Simulation summary

DFT (r2SCAN) run on ZrCr2H4 (I4_1/a) finished: cell volume per atom = 9 Å^3/atom
DFT (r2SCAN) run on KAgPtF6 (P312) finished: cell volume per atom = 18 Å^3/atom
r²SCAN+U run on Sr3CaMnO5 (C2/m) finished: cell volume per atom = 15 Å^3/atom
r²SCAN+rVV10 run on Tl3Cu8S8 (I4/mmm) finished: cell volume per atom = 18 Å^3/atom
r²SCAN0 run on YP3O9 (Cc) finished: cell volume per atom = 15 Å^3/atom; vs experiment: YP3O9 (P21/m): volume = 14.33 Å³/atom (diffraction)
r²SCAN+rVV10 run on hexagonal Nd(OH)3 finished: cell volume per atom = 9 Å^3/atom
r²SCAN+U run on SrCo2OsO6 (P-31c) finished: cell volume per atom = 14 Å^3/atom
r²SCAN+rVV10 run on NiTcO3 (R-3) finished: cell volume per atom = 10 Å^3/atom
r²SCANh run on CuMg2AlSe4 (I-4) finished: cell volume per atom = 24 Å^3/atom
DFT (r2SCAN) run on Sc2O2S (P6_3/mmc) finished: cell volume per atom = 14 Å^3/atom; vs experiment: volume = 13.43 Å³/atom (diffraction)
DFT (PBE) run on ThGeSi (Cmcm) finished: cell volume per atom = 23 Å^3/atom
DFT (r2SCAN) run on Na2TlGaS4 (I-4) finished: cell volume per atom = 25 Å^3/atom